Calculated properties

At the PBEsol level, a CrTa8(110) slab (I4/mmm) (film thickness 6.9 Å) shows an electronic density of states near the Fermi level (within about 0.2 eV) of 1.294 states/eV per atom.
At the r2SCAN level, V2ZrHfC3N (P2/m) shows a formation energy of -1.0 eV atom⁻¹.
At the BEEF-vdW level, neutral V_Co (site 1 of 2) in Al4CuCo2Ru (P4/mmm) (pure-element reservoirs, 32-atom supercell) shows an E_f of 1.2 eV.
According to r2SCAN, cotunnite-type zirconium oxide has an onset of the high-absorption region (α ≥ 10/μm) of 5.056 eV, a spectral reflectance at 589 nm of 17.61 %, a RI at 589 nm of 2.446, an Im(ñ) at 589 nm of 0.000 and an Im(ñ) at 193 nm of 1.088. In the lab, ZrO2 (phase not stated) shows a refractive index of 2.2 (mean index).
At the HSE06 level, an AlIn4PSb4(100) slab (Imm2) (film thickness 6.7 Å) shows an ionization potential of 5.1 eV.
At the PET-OMat-S (machine-learned potential) level, Si_In in AlGaInSb3 (P2) (1 in every 4 substituted) shows a substitution energy E_sub of 1.0 eV.
According to PBEsol, neutral V_Zr in GaAuZr4 (P4/mcc) (supercell size: 24 atoms) has an electronic density of states near the Fermi level (within about 0.4 eV) of 1.113 states/eV per atom.
According to HSE06, W substituting for Al in YAlO3 (Pnma) (1 in 8) has an a of 5.408 Å, a unit-cell edge length b of 7.424 Å, a unit-cell parameter c of 5.198 Å, a mean distance between the dopant and its 6 nearest neighbours of 2.067 Å and a change in cell volume per atom of 3.019 %.
According to LDA, the (110) surface of Rb2TeSe2 (Cmc21) (6.3 Å film) has an ionization potential of 3.6 eV.
According to r²SCAN+SOC, InAgSr (P31m) has an electronic density of states near the Fermi level (within about 0.4 eV) of 0.554 states/eV per atom.
At the vdW-DF2 level, S_N (4-fold site) in Li3H3N2 (Pm) (1 in every 8 substituted) (remark: doubtful) shows a net magnetic moment of the simulation cell (spin only) of 0.001 μ_B and a highest spin magnetic moment among all atomic sites of 0.000 μ_B.
At the HSE06 level, Ga_Ge (8-fold site) in SnNi2Y4Ge4 (P-1) (1 in every 12 substituted) shows a substitution energy E_sub of 0.1 eV.
At the PBEsol level, a neutral N interstitial in Sc3In2Al3N8 (P2/m) (32-atom cell) (remark: doubtful: the moment doesn't fit the electron count, so bands are partly filled on this k-mesh) shows a net magnetic moment of the simulation cell (spin only) of 0.750 μ_B and a highest spin magnetic moment among all atomic sites of 0.133 μ_B.
According to HSE06, Pd4W (I4/m) (remark: doubtful: it includes the strain energy of another functional's geometry) has a formation energy of -0.1 eV atom⁻¹.
At the LDA level, RbKAsOF5 (Imm2) shows a volume of 15 Å^3/atom.
At the PET-MAD-S 1.6 (machine-learned potential) level, PdSe (P42/m) shows a volume of 20 Å^3/atom. Experiment gives PdSe (P42/mbc) a volume of 19.50 Å³/atom (153 K, diffraction).
At the MS-PBEl level, neutral V_Mo (next to 2 Mo and 6 Ta) in Mo5Ta2 (R-3m) (supercell of 28 atoms, under tantalum-rich conditions) (remark: doubtful: it includes the strain energy of another functional's geometry) shows an E_f of 3.7 eV.
At the r2SCAN level, a SnCu3(311) slab (Pm-3m) (film thickness 10.3 Å) shows an average nearest-neighbour interatomic distance of 2.550 Å, a z_max − z_min of the slab's atomic positions of 9.418 Å and a closest atom–atom distance of 2.428 Å.
At the PBEsol level, NiCoMo2Si2 (R3m) shows a volume of 14 Å^3/atom.
According to r²SCAN+rVV10, neutral Pt_Al in Al4PtSi (P4/mmm) (pure-element reservoirs, 24-atom supercell) (remark: doubtful: it includes the strain energy of another functional's geometry) has an E_f of -0.5 eV.
According to PET-OMat-S (machine-learned potential), PdNi3Co4Fe2 (P1) has a bulk modulus B of 165 GPa.
At the LDA level, Cu_Ti in baddeleyite-type titanium(IV) oxide (P2_1/c) (1 in every 8 substituted) shows a net magnetic moment of the simulation cell (spin only) of 1 μ_B and a highest spin magnetic moment among all atomic sites of 0.394 μ_B.
According to MACE-MPA-0 (machine-learned potential), beta-diantimony trioxide has a formation energy of -1.5 eV atom⁻¹. Experimentally, it has a formation enthalpy of -706.1 kJ/mol (valentinite, 298.15 K).
At the r²SCAN+SOC level, a RuTa3(110) slab (Fm-3m) (film thickness 9.0 Å) (remark: doubtful: it includes the strain energy of another functional's geometry) shows a γ_surf of 2.8 J m-2.
At the TASK level, a GaZn3Cu(110) slab (Cmcm) (film thickness 8.1 Å) shows an electronic density of states near the Fermi level (within about 0.2 eV) of 0.262 states/eV per atom.
At the optB88-vdW level, neutral Cu_i in Tl2ScKI6 (R3) (supercell size: 30 atoms) shows a net magnetic moment of the simulation cell (spin only) of 1 μ_B and a highest spin magnetic moment among all atomic sites of 0.308 μ_B.
According to PBEsol+SOC, a neutral Fe vacancy in Mg2Fe3P (R-3m) (24-atom cell) (remark: not the ground state) has an electronic density of states near the Fermi level (within about 0.4 eV) of 0.811 states/eV per atom, a net magnetic moment of the simulation cell (spin only) of 18.71 μ_B, a highest spin magnetic moment among all atomic sites of 1.860 μ_B and a maximum magnitude of the site-projected orbital moment of 0.058 μ_B.
According to PBEsol, an In2CuAgSe4(100) slab (I-42m) (film thickness 11.8 Å) has a calculated smallest direct gap of 0.347 eV. When In2CuAgSe4 (alloy, I-42d) is measured, the band gap is 1.14 eV (film, optical absorption).
According to LDA, Al_Ga in GaAg3Ca3 (P-1) (1 in every 4 substituted) (remark: doubtful: it includes the strain energy of another functional's geometry) has a substitution energy E_sub of 0.3 eV.
According to HSE12, Pt_Ni in a sheet of NiSn2F6 (1 in every 4 substituted) (remark: doubtful) has an ionization potential of 7.9 eV.
According to PBEsol, a La4Ba2Sb3O2(101) slab (I4/mmm) (film thickness 14.5 Å) has a γ_surf of 0.8 J m-2.
At the LDA level, Cu4AgNi3 (Pmm2) (remark: doubtful: it includes the strain energy of another functional's geometry) shows a formation energy of 0.1 eV atom⁻¹.